Within r2SCAN+rVV10, InLuTe₂ in R3̄m, #166 is found to have a volume of 32.4 Å³ per atom.
NbIBr₃ in Immm, #71 was studied in r2SCAN+rVV10, where its volume equals 31.0 Å³ per atom.
Within r2SCAN, VMn₂F₆ in P3̄1m, #162 is found to have an energy above competing phases of 38 meV/atom.
Ra₂SbI in R3̄m, #166 was studied in HSE06, where its computed least direct gap equals 1.68 eV.
V2SiP in Pmn21 was studied in r2SCAN, where its volume equals 13.5 Å³ per atom.
BeMgTe₂ in I4̄2d, #122 was studied in HSEsol, where its net moment equals 0.00 μB per atom.
Pt₃CrMg₂ in P4/mmm, #123 was studied in r2SCAN, where its shear modulus equals 78 GPa and its Young's modulus equals 200 GPa.
Within r2SCAN+rVV10, hafnium silicon telluride in P4/nmm, #129 is found to have a net moment of 0.00 μB per atom.
La2Ir5B4 in Fmmm was studied in r2SCAN, where its density equals 13.37 g/cm³, its energy above competing phases equals -15 meV/atom, its cohesive energy equals 7.01 eV/atom and its states at Fermi level equals 0.26 per eV per atom.
Within r2SCAN, RuK₃O₄ in I4̄2m, #121 is found to have an energy of formation of -1.42 eV per atom.
Rb3BAs2 in C2/c was studied in HSE06, where its computed band gap equals 2.12 eV.
Measurements on K3ScP2O8 (P-3) find a volume of 13.99 Å³/atom (293 K, diffraction). Within r2SCAN+rVV10, K₃ScP₂O₈ in P3̄, #147 is found to have a volume of 13.7 Å³ per atom.